At the HSE06 level, orthorhombic CsPbBr3 [Pnma] (+1.6% uniaxial strain along [010], other dimensions held) shows a calculated band-gap energy of 3.65 eV.
At the TASK level, La2Mn2O3Se2 [I4/mmm, tetragonal] shows a maximum site-projected spin moment of 4.493 Bohr magnetons. Experimentally, it has an ordered moment of 4.147 μB (for Mn, 6 K, neutron powder diffraction).
At the rev-vdW-DF2 level, LaFe2Ge2 [I4/mmm, tetragonal] shows a calculated band-gap energy of 0.00 eV. Experimentally, LaFe2Ge2 (I4/mmm) has a band gap of 0 eV (a metal, no gap).
According to rVV10, BiPTe2S [P2/m, monoclinic] has a volume of 29.2 Å3/atom.
At the HSE06 level, CrB-type manganese monoboride (remark: doubtful; without LO-TO splitting) shows a maximum zone-center phonon frequency (no LO-TO splitting) of 800 cm-1.
At the LDA level, KMnSe2 [I-4m2] shows a volume of 24.3 Å3/atom.
At the PET-OMAD-S (machine-learned potential) level, ordered PbSn2Te0.5Se2.5 [C2, monoclinic] shows a volume of 27.8 Å3/atom.
At the MACE-MPA-0 (machine-learned potential) level, ordered W0.5Mo0.5Ni [Pm, monoclinic] shows a bulk modulus K of 243 GPa.
According to HSEsol, ZrPdZnIn [Imm2, orthorhombic] has a volume of 17.3 Å3/atom.
At the PBEsol level, NbIrCo [P6_3/mmc, hexagonal] (uniaxial [11-20] strain of +1.2%) shows a calculated band-gap energy of 0.00 eV.
According to PBEsol+DMFT, TiZrBi [I4/mmm, tetragonal] has a largest long-lived d-shell local moment in the paramagnetic state of 0.534 Bohr magnetons, a max. d-shell μ_inst of 1.772 Bohr magnetons and a quasiparticle mass renormalisation of 1.279.
According to r²SCAN, ordered Hf0.5Zr0.5O2 [I-4m2, tetragonal] (at 7.5 GPa) has a volume of 13.6 Å3/atom.
At the SevenNet-0 (machine-learned potential) level, ordered YSb0.2P0.8 [Immm, orthorhombic] (strained +2.25% in shear between [010] and [001]) shows an E_strained − E_unstrained of 0.899 meV atom⁻¹ and a σ_shear of 0.516 GPa.
According to AM05, Ca2Sn3O8 [C2/m, monoclinic] (+2% [010] uniaxial strain, lateral dimensions fixed) has a calculated Eg^dir of 2.823 eV.
At the r2SCAN+rVV10 level, PbCdS2 [P3m1, trigonal] shows a lowest optical phonon frequency at Γ (imaginary shown as negative) of 18.60 cm-1.
At the HISS level, CoN [F-43m] (at 12 GPa) shows a near-Fermi-level density of states (DOS, window half-width ≈ 0.2 eV) of 0.584 states/eV per atom and a mean Fermi velocity ⟨vF⟩ of 5.900 10⁵ m/s.